compound	symmetry	case	method	volume [Å³ per atom]	expt.
Cd3Zn2Se2Te3	R3m	+0.75% biaxial strain in the (0001) plane	r2SCAN+D3(BJ)	29.7	-
rock-salt KF	-	+0.8% biaxial strain in the (111) plane	r²SCAN	18.9	unstrained KF (Fm-3m): volume 19.11 Å³/atom (diffraction)
Y2Rh3Ge	R-3m	-	r²SCAN	17.7	-
orthorhombic BaLaCuSe$_3$	Cmcm, No. 63	-	r²SCAN	28.1	-
orthorhombic WNbFe	Imma, No. 74	-	HISS	15.5	-
tetragonal NbNi$_2$Ga	P4/mmm, No. 123	-	SevenNet-0 (machine-learned potential)	13.2	-
Y3N	R-3c	-	GGA-PBEsol	22.6	-
hexagonal MnGa$_2$Al$_6$	P-62m, No. 189	-	MACE-MPA-0 (machine-learned potential)	15.4	-
tetragonal ordered Cd$_{0.25}$Zn$_{0.75}$O	P-4m2, No. 115	-	DFT-LDA	12.2	-
orthorhombic LaAu$_2$Cd$_2$	Fmmm, No. 69	-	MACE-MPA-0 (machine-learned potential)	24.1	-
tetragonal BaPtSi$_3$	I4mm, No. 107	-	SevenNet-l3i5 (machine-learned potential)	20.1	-
orthorhombic In$_2$S$_2$Se	Imm2, No. 44	-	DFT-LDA	25.2	-